Computed values

Compound & Symmetry & Case & Method & Remark & Atomic volume [Å³/atom] & observed \\
\hline
Cl$_2$FOP & P2$_1$/c, monoclinic & under 6 GPa & HSE06+D3(BJ) & - & 16.3 & - \\
GaMg$_3$ & Pm$\bar{3}$m, cubic & - & hybrid DFT (HSE06) & - & 20.4 & - \\
GaN$_3$Sc$_2$ & I4/mmm, tetragonal & under 9 GPa & DFT (PBEsol) & - & 10.3 & - \\
MnMo$_2$Ta & Immm, orthorhombic & - & hybrid DFT (HSE06) & - & 14.9 & - \\
Nb$_5$Ti & P$\bar{6}$m2, hexagonal & - & PET-OMat-S (machine-learned potential) & - & 18.4 & - \\
3R-molybdenum(IV) sulfide & - & ε_[1$\bar{1}$00] = +2%, uniaxial & DFT-LDA & - & 17.0 & unstrained MoS2 (R3m): volume = 17.68 Å³/atom (diffraction) \\
HgI$_4$Ti$_2$ & C2/m, monoclinic & - & DFT (r2SCAN) & - & 35.6 & - \\
rhombohedral lanthanum orthoferrite & - & -2.4% equibiaxial strain in (0001) & DFT (PBEsol) & doubtful & 10.8 & unstrained LaFeO3 (Pnma): volume = 12.10 Å³/atom (50 K, diffraction) \\
Sn3Si5 & R3m & - & PET-MAD-S 1.6 (machine-learned potential) & - & 25.1 & - \\
RhSn$_2$ & I4/mcm, tetragonal & +2% equibiaxial strain in (001) & TM & - & 19.8 & unstrained RhSn2 (I4/mcm): volume = 19.25 Å³/atom (diffraction) \\
LiO$_2$RbZn & I$\bar{4}$m2, tetragonal & - & r2SCAN+D3(BJ) & - & 13.8 & - \\
P$_2$ScZr & P4/mmm, tetragonal & - & DFT-LDA & - & 17.6 & - \\
NiO & P42/mmc & - & r2SCAN+rVV10 & - & 9.6 & NiO (Fm-3m): volume = 9.08 Å³/atom (diffraction) \\
AlHfTi$_6$ & P$\bar{6}$m2, hexagonal & - & DFT (PBEsol) & - & 17.2 & - \\
AuCuSn & I4/mmm, tetragonal & +0.5% equibiaxial strain in (001) & r2SCAN+SOC & - & 18.1 & - \\
aluminium oxide & R3m, rhombohedral & - & DFT (r2SCAN) & - & 9.0 & Al2O3 (R-3c): volume = 8.50 Å³/atom (diffraction) \\
SSeSn$_2$ & R$\bar{3}$m, rhombohedral & - & AM05 & - & 25.7 & - \\
Ta$_5$W & P2/m, monoclinic & - & HSEsol+SOC & - & 17.3 & - \\
SrSnHgO2Cl2 & Cm & - & MACE-MPA-0 (machine-learned potential) & - & 22.4 & - \\
Al$_2$AsIn$_2$PSb$_2$ & C2, monoclinic & - & hybrid DFT (HSE06) & - & 27.8 & - \\
O$_6$Ru$_2$Si & P$\bar{3}$1m, trigonal & - & DFT (PBEsol) & doubtful & 9.1 & - \\
CsRbAs2F8 & C2 & - & DFT (PBEsol) & - & 20.1 & - \\
Cd$_5$MgS$_2$Te$_4$ & P3m1, trigonal & under 6 GPa & TM & - & 27.8 & - \\
S$_3$Te$_2$Zn$_5$ & C2, monoclinic & ε_[010] = -1.5%, uniaxial & Stillinger-Weber (force field) & - & 23.3 & - \\